DFT results

C40 VSi2 (space group P6422), -1.5% biaxial strain in the (10-10) plane / r2SCAN / volume 12.2 A^3/atom [experiment: unstrained VSi2 (P6422): volume = 12.82 Å³/atom (diffraction)]
zinc-blende ZnS (space group F-43m), -2% biaxial strain in the (111) plane / PET-OMAD-S+D3(BJ) (machine-learned potential) / volume 18.2 A^3/atom [experiment: unstrained ZnS (F-43m): volume = 20.51 Å³/atom (diffraction)]
GaAl4P5 (space group Cm), +1% biaxial strain in the (001) plane / PBEsol / conduction-band effective mass 0.34 m0
cubic ReWSr2O6 (space group Fm-3m) / PBEsol / volume 12.3 A^3/atom
hexagonal NbWS2Te2 (space group P-6m2) / PBE+D3(BJ) / enthalpy of formation -0.62 eV atom⁻¹
monoclinic AgScBr4 (space group P2/m), -2.4% uniaxial strain along [001], other dimensions held / vdW-DF-C09 / hole eff. mass (directional harmonic avg.) 0.938 m0 / elastic strain energy 1.955 meV/atom / tension-positive uniaxial stress -0.962 GPa
orthorhombic PtHfSi (space group Pnma), +3% uniaxial strain along [001] / PET-OMat-S+D3(BJ) (machine-learned potential) / elastic strain energy 12.11 meV/atom / tension-positive uniaxial stress 7.980 GPa
orthorhombic Pd3Mo2 (space group Cmcm) / EAM (force field) / Debye temperature from elastic constants 218.8 K
cubic In4Pt4Eu3 (space group I-43m) / PBEsol / enthalpy of formation -0.63 eV atom⁻¹
cubic SnHfCa2O6 (space group Fm-3m), on the lattice of Sr2HfSnO6 / PBE / conduction-band effective mass 0.35 m0
WGeSi (space group Cmcm), +1.6% uniaxial strain along [100] / WC / calculated VBM–CBM gap 0.00 eV
rhombohedral magnesium germanium nitride (MgGeN2) (space group R3m), -0.75% biaxial strain in the (0001) plane / r2SCAN / lowest zone-center optical phonon frequency (negative if imaginary) 160.5 cm⁻¹
tetragonal lead titanate (PbTiO3) (space group I4/mcm), at 4 GPa / PET-OMAD-S (machine-learned potential) / volume 11.8 A^3/atom [experiment: PbTiO3 (P4mm) at ambient pressure: volume = 12.66 Å³/atom (90 K, diffraction)]
WSeTe, sheet, +1.2% biaxial strain in its plane / LDA / elastic strain energy 3.542 meV/atom / average in-plane stress σ2D (+ tensile, − compressive) 1.571 N/m
trigonal MoNbSnSe6 (space group P3m1), at 4 GPa / rev-vdW-DF2 / relative volume variation -7.463 %
tetragonal TaSbV2O10 (space group P4) / SevenNet-l3i5 (machine-learned potential) (remark: doubtful) / bulk elastic modulus 42 GPa